Within AM05, LiCd2AlS4 [I-42m] is found to have an orientationally averaged effective hole mass (harmonic average) of 0.530 m_0.

Within GLLB-SC, half-Heusler TaRhSn is found to have a calculated minimum direct energy gap of 1.975 eV.

As measured, Ti (Im-3m) has a volume of 17.68 Å³/atom (298 K, diffraction). Ti [Im-3m] was studied in r2SCAN meta-GGA, where its mean atomic volume equals 17 Å^3/atom.

BeCdGeS₃O [P1] was studied in r²SCAN+D3(BJ) (remark: doubtful), where its orientationally averaged effective hole mass (harmonic average) equals 1.577 m_0.

Within HSEsol, Sc₂HfCu₂ [P3̄m1] is found to have a D(E) averaged from about 0.2 eV below to about 0.2 eV above EF of 0.444 states/eV per atom.

Within GGA-PBEsol, TaNb₃As₂P₂ [Cm] ((001) in-plane biaxial strain of -3.6%) is found to have a lowest optical phonon frequency at Γ (imaginary shown as negative) of 141.4 1/cm.

wolframite-type scandium orthotantalate (under uniaxial strain of -3% in the [010] direction, other dimensions fixed) was studied in r2SCAN meta-GGA, where its lowest optical phonon frequency at Γ (imaginary shown as negative) equals 119.2 1/cm, its direction-averaged optical dielectric constant equals 4.692 and its directionally averaged long-wavelength refractive index equals 2.166.

Sr2CaSnTe2Se2 [P2/m] was studied in HISS, where its calculated energy band gap equals 2.5 eV.

Within GGA-PBEsol, Al₂PAs [Pmc2₁] is found to have a mean atomic volume of 22 Å^3/atom.

LaBr₂ (lanthanum(II) bromide) [R3m] (+2.4% biaxial (0001) strain at constant perpendicular cell length) was studied in DFT-LDA (remark: doubtful: the average over energy may be far from the value at the Fermi level itself, and can even change the other way), where its D(E) averaged from about 0.2 eV below to about 0.2 eV above EF equals 1.546 states/eV per atom.

Within r2SCAN meta-GGA, GeHf₂SiSb₂ [P4̄m2] (at the lattice parameters of GeNb₂SiSb₂) is found to have a resistivity ρ at 300 K of 16 micro-ohm cm.

MgZn₄Se₅ [I4̄m2] was studied in GGA-PBEsol, where its orientationally averaged effective hole mass (harmonic average) equals 0.276 m_0, its GH equals 24.66 GPa, its E_Hill equals 65.20 GPa, its C11 equals 102.3 GPa and its C12 equals 29.80 GPa.

HfFe₅ [F4̄3m] was studied in DFT-LDA, where its D(E) averaged from about 0.2 eV below to about 0.2 eV above EF equals 1.301 states/eV per atom, its spin polarization around the Fermi energy equals -33.74 % and its maximum local spin moment equals 2.581 μB.

Nb₃B₄ [Immm] was studied in GGA-PBEsol, where its D(E) averaged from about 0.2 eV below to about 0.2 eV above EF equals 0.294 states/eV per atom.

Sn₃S₅Se [Cm] was studied in rVV10 (remark: doubtful), where its orientationally averaged effective hole mass (harmonic average) equals 0.737 m_0.

Within r2SCAN meta-GGA, Ti2PdAg [Fm-3m] (on the lattice of Sc2PdAg) (remark: without LO-TO splitting) is found to have a highest-frequency Γ mode without LO–TO splitting of 158 1/cm.